Task: estimate the GGA-PBEsol result for monoclinic Li3Al2GaO6 (No. 12).
Answer: heat of formation -2.39 eV/atom

Task: estimate the DFT-LDA result for orthorhombic Sn2SiGeO8 (No. 71) (remark: doubtful: it includes the strain energy of another functional's geometry).
Answer: heat of formation -2.21 eV/atom

Experiment gives MgGeO3 (phase not stated) a formation enthalpy of -1208.3 kJ/mol, or -2.5046 eV/atom (298 K).
Task: estimate the r2SCAN meta-GGA result for ilmenite-type MgGeO3 (No. 148).
Answer: heat of formation -2.34 eV/atom

Task: estimate the revPBE result for NiPdAl4O8 (F-43m) (remark: doubtful: it includes the strain energy of another functional's geometry).
Answer: heat of formation -1.91 eV/atom

Q: What does MACE-MPA-0 (machine-learned potential) give for orthorhombic In2GaTe3 (No. 71)?
A: The heat of formation is -0.29 eV/atom.

Q: What does PET-MAD-S 1.6 (machine-learned potential) give for orthorhombic Ta3Zr3Sn2 (No. 25)?
A: The heat of formation is -0.21 eV/atom.

Task: estimate the PBE+D3(BJ) result for an ultrathin sheet of monoclinic Hf2P3I3 (No. 6) (1 layer).
Answer: heat of formation -0.49 eV/atom

Q: What does GGA-PBEsol give for rhombohedral YGaAl2O6 (No. 155)?
A: The heat of formation is -2.84 eV/atom.

Task: estimate the r2SCAN meta-GGA result for cubic HfP (No. 225) (remark: doubtful: it includes the strain energy of another functional's geometry).
Answer: heat of formation -1.37 eV/atom

Q: What does GGA-PBE give for cubic Hf2Mn (No. 227) (remark: doubtful: it includes the strain energy of another functional's geometry)?
A: The heat of formation is -0.08 eV/atom.

Q: What does GGA-PBEsol give for orthorhombic Cu4Zn2ZrGeS8 (No. 38)?
A: The heat of formation is -0.65 eV/atom.

Task: estimate the PW91 result for monoclinic ordered In0.75Al0.25N (No. 6) (remark: doubtful: it includes the strain energy of another functional's geometry).
Answer: heat of formation -0.26 eV/atom

In the lab, ZrN (Fm-3m) shows a formation enthalpy of -87 kcal/mol (298 K).
Q: What does GGA-PBE give for hexagonal ZrN (No. 194)?
A: The heat of formation is -1.71 eV/atom.

Task: estimate the GGA-PBE result for orthorhombic Cs2PdBiAs (No. 38).
Answer: heat of formation -0.46 eV/atom

Q: What does GGA-PBE give for orthorhombic ordered TaAs0.5P0.5 (No. 44) (remark: doubtful: it includes the strain energy of another functional's geometry)?
A: The heat of formation is -0.72 eV/atom.

Q: What does DFT-LDA give for Ca2SeTe (R-3m)?
A: The heat of formation is -1.98 eV/atom.

Task: estimate the GGA-PBEsol result for cubic Mg4SnSiO8 (No. 216).
Answer: heat of formation -2.59 eV/atom

Task: estimate the GGA-PBE result for cubic ordered Mg0.75Zn0.25Se (No. 215).
Answer: heat of formation -1.11 eV/atom

Task: estimate the GGA-PBEsol result for Lu2TaNbO8 (P2).
Answer: heat of formation -3.28 eV/atom

Measurements on TaPd3 (I4/mmm) find a formation enthalpy of -144.4 kJ/mol, or -0.3742 eV/atom (direct synthesis calorimetry at 1473 K).
Q: What does DFT-LDA give for D022 TaPd3 (remark: doubtful: it includes the strain energy of another functional's geometry)?
A: The heat of formation is -0.49 eV/atom.

Task: estimate the GGA-PBEsol result for Ta2V2CN3 (Fmm2).
Answer: heat of formation -1.02 eV/atom

As measured, SiO2 (P41212) has a formation enthalpy of -908.3 kJ/mol (298 K).
Task: estimate the GGA-PBE result for alpha-cristobalite SiO2 (P41212).
Answer: heat of formation -2.59 eV/atom

Q: What does PBE+D3 give for trigonal ordered Ga0.5In0.5Sb (No. 156)?
A: The heat of formation is -0.11 eV/atom.

Experiment gives IrO2 (P42/mnm) a formation enthalpy of -241.5 kJ/mol (298 K).
Task: estimate the revPBE result for IrO2 (Pa-3) (remark: doubtful: it includes the strain energy of another functional's geometry).
Answer: heat of formation -0.49 eV/atom

Q: What does MACE-MPA-0 (machine-learned potential) give for rhombohedral ZnCdSiGeO6 (No. 146)?
A: The heat of formation is -1.79 eV/atom.

Q: What does SevenNet-0 (machine-learned potential) give for hexagonal SnC (No. 186)?
A: The heat of formation is 0.74 eV/atom.

Task: estimate the r2SCAN meta-GGA result for orthorhombic ordered Sc0.6In0.4N (No. 71) (remark: doubtful: it includes the strain energy of another functional's geometry).
Answer: heat of formation -1.28 eV/atom

Q: What does BLYP give for cubic CsRbPtI6 (No. 216)?
A: The heat of formation is -1.14 eV/atom.

Task: estimate the r2SCAN+rVV10 result for an ultrathin sheet of trigonal ScGe2SbS5 (No. 156) (1 layer).
Answer: heat of formation -0.77 eV/atom

Task: estimate the PET-MAD-S 1.6 (machine-learned potential) result for monoclinic Mo3ReS5Te3 (No. 6) (remark: doubtful: it includes the strain energy of another functional's geometry).
Answer: heat of formation -0.52 eV/atom

Task: estimate the WC result for orthorhombic ordered PbS0.75Se0.25 (No. 47) (remark: doubtful: it includes the strain energy of another functional's geometry).
Answer: heat of formation -0.54 eV/atom

Q: What does r2SCAN+D3(BJ) give for an ultrathin sheet of rhombohedral ordered InTe0.5Se0.5 (No. 160) (1 layer)?
A: The heat of formation is -0.48 eV/atom.